Calculated properties

Task: estimate the TPSS result for PtAg₃ [Pm3̄m, cubic] (at 8 GPa).
Answer: volume 15.7 Å³ per atom

Task: estimate the DFT-r2SCAN result for Ta₃NbRu₄ [I4/mmm, tetragonal] (uniaxial strain ∥ [110]: +0.8%).
Answer: volume 15.9 Å³ per atom

Q: What does SG4 give for YbPd₃B₂ [P6/mmm, hexagonal]?
A: The volume is 13.3 Å³ per atom.

Task: estimate the PET-MAD-S 1.6 (machine-learned potential) result for Li2Se2AsPS2 [Pm].
Answer: volume 20.3 Å³ per atom

Q: What does DFT-r2SCAN give for NaHgPbSb [F4̄3m, cubic]?
A: The volume is 28.5 Å³ per atom.

Task: estimate the SevenNet-l3i5 (machine-learned potential) result for Nb₃Co₂NiSi₃ [P3m1, trigonal].
Answer: volume 15.3 Å³ per atom

Q: What does PET-OMat-S+D3(BJ) (machine-learned potential) give for FeNb2S6 [Cm] (-0.8% uniaxial strain along [010])?
A: The volume is 17.3 Å³ per atom.

Q: What does DFT-r2SCAN give for In₃AlP₂Sb₂ [Amm2, orthorhombic] (uniaxial strain ∥ [100]: -1%)?
A: The volume is 28.6 Å³ per atom.

Task: estimate the DFT-r2SCAN result for Sc₃RuIr₂Pb₃ [P6̄2m, hexagonal].
Answer: volume 19.4 Å³ per atom

Task: estimate the DFT-HSE06 result for Ga₃AlBSb₅ [R3m, rhombohedral] (biaxially strained by +3% in the (0001) plane).
Answer: volume 28.0 Å³ per atom

Q: What does r2SCAN+D3(BJ) give for CS₁₄ [R3̄m, rhombohedral]?
A: The volume is 25.4 Å³ per atom.
As measured, CS14 (R-3m) has a volume of 25.30 Å³/atom (diffraction).

Task: estimate the EAM (force field) result for TiCu₃Al₈ [C222, orthorhombic] (at 6 GPa) (remark: doubtful: it relaxed to a cell whose proportions differ from the given one's by over 8%).
Answer: volume 15.6 Å³ per atom